We ran r2SCAN on RhNi7 (space group Fm-3m) and found that its cell volume per atom is 11.1 Å³ per atom. We ran r2SCAN on Ag2Au3Co3 (space group #6) and found that its cell volume per atom is 15.6 Å³ per atom. When CrCu2S4 (space group #121) is calculated with LDA, the calculated minimum direct band gap is 0.614 eV. When SiI3 (space group R-3) is calculated with mTASK, the electron effective mass m* is 1.98 m_0. When NiCd6 (space group #148) is calculated with PBEsol+DMFT, the maximum PM-phase persistent d-shell moment is 0.048 μ_B, the largest instantaneous d-shell magnetic moment is 0.897 μ_B and the mass enhancement factor is 1.138. We ran LDA on 1T-niobium disulfide (space group #164) and found that its cell volume per atom is 17.9 Å³ per atom. We ran PBEsol on GaNaTe2 (space group #166) and found that its density of states N(E) averaged over approximately EF ± 0.2 eV is 0.309 states/eV per atom and its ⟨vF⟩ is 4.746 10⁵ m/s. We ran PBEsol on Sc4Sb3Se (space group #65) (biaxially strained by +1% in the (001) plane) and found that its cell volume per atom is 23.6 Å³ per atom. We ran PBEsol+SOC on ZnAg2Sc4Mg (space group #166) and found that its calculated band-gap energy is 0.00 eV. When carbon disulfide (space group #205) is calculated with TM, the calculated minimum direct band gap is 3.321 eV. We ran v2-sregTM on CaMn2C2 (space group Fddd) (spins alternating (010) planes) and found that its net magnetization is 0.00 μB/atom. When Si2S3 (space group #162) is calculated with LDA (VWN), the density of states N(E) averaged over approximately EF ± 0.2 eV is 0.365 states/eV per atom. We ran r2SCAN on Sc6Ru3Ir2 (space group Immm) and found that its θD from the mean sound velocity is 313.0 K. When Nb2NiLaO7I (space group #123) is calculated with MACE-MPA-0 (machine-learned potential), the shear modulus (VRH average) is 59.31 GPa, the Young's modulus (Voigt–Reuss–Hill average) is 155.9 GPa, the elastic stiffness constant C11 is 234.2 GPa, the elastic stiffness constant C12 is 52.98 GPa, the elastic stiffness constant C13 is 97.20 GPa and the elastic stiffness constant C33 is 336.5 GPa. We ran HISS on NiCoTa (space group #63) and found that its cell volume per atom is 12.5 Å³ per atom. When GeGaPSe (space group P3m1) is calculated with rev-vdW-DF2, the cell volume per atom is 23.3 Å³ per atom. When NiIn2Co5 (space group #160) is calculated with N12, the density of states N(E) averaged over approximately EF ± 0.2 eV is 1.118 states/eV per atom, the spin polarisation near the Fermi level is -66.28 % and the highest spin moment of any atom is 1.738 μ_B. In the lab, C7H3ClN2O2 (P-1) shows a = 7.226, b = 7.761, c = 7.797 Å (single crystal, 294 K, single-crystal X-ray diffraction, on the paper's own axes). We ran HSE06+D3 on C7H3ClN2O2 (space group #2) (biaxially strained by +2.25% in the (001) plane) and found that its unit-cell edge length a is 7.351 Å, its b-axis length is 7.900 Å, its length of lattice vector c is 7.712 Å, its theoretical density is 1.545 g cm⁻³, its average nearest-neighbor distance is 1.222 Å and its distance from hydrogen to the closest atom in its first coordination shell is 1.081 Å. We ran MACE-MPA-0 (machine-learned potential) on ZrHfLa4O10 (space group #38) and found that its cell volume per atom is 17.9 Å³ per atom. We ran PBEsol on Hg3STe2 (space group #156) and found that its E_form is -0.11 eV per atom. When Al2PAs (space group #156) is calculated with PBEsol+D3, the cell volume per atom is 21.4 Å³ per atom. When Zn2Rh4HfLi (space group #123) is calculated with PET-MAD-S 1.6 (machine-learned potential), the cell volume per atom is 14.0 Å³ per atom. We ran HSE06 on AlCoRuMo (space group #47) and found that its cell volume per atom is 13.5 Å³ per atom. We ran PET-OMAD-S (machine-learned potential) on In5NP2As2 (space group R3m) and found that its shear modulus (VRH average) is 27.57 GPa, its Young's modulus (Voigt–Reuss–Hill average) is 72.45 GPa, its elastic stiffness constant C11 is 105.0 GPa, its elastic stiffness constant C12 is 46.10 GPa, its elastic stiffness constant C13 is 39.17 GPa and its elastic stiffness constant C33 is 126.2 GPa. When HgZn2S3 (space group #1) is calculated with HSE06, the electron effective mass m* is 0.19 m_0. Experimentally, AlSeCl7 (P1) has a volume of 28.02 Å³/atom (diffraction). When AlSeCl7 (space group #1) is calculated with rev-vdW-DF2, the cell volume per atom is 26.3 Å³ per atom. When Ir8ReMn (space group #83) (spiral magnetic structure, 120° turn angle) is calculated with PBEsol, the highest spin moment of any atom is 2.400 μ_B and the density of states N(E) averaged over approximately EF ± 0.4 eV is 0.889 states/eV per atom. We ran PBEsol on IrAg2BaF8 (space group #10) (biaxially strained by +4.5% in the (100) plane) and found that its net magnetization is 0.08 μB/atom. When Al3InPAs3 (space group #25) is calculated with PBEsol, the calculated band-gap energy is 1.17 eV. We ran PBEsol on HfMn3Zn8 (space group P3m1) and found that its calculated band-gap energy is 0.00 eV. When magnesium hexafluorostannate (space group #163) is calculated with r2SCAN, the cell volume per atom is 12.6 Å³ per atom. We ran PBEsol on MnFeCo3Ni3 (space group C2/m) (remark: without LO-TO splitting) and found that its highest Γ-point phonon frequency is 319 1/cm.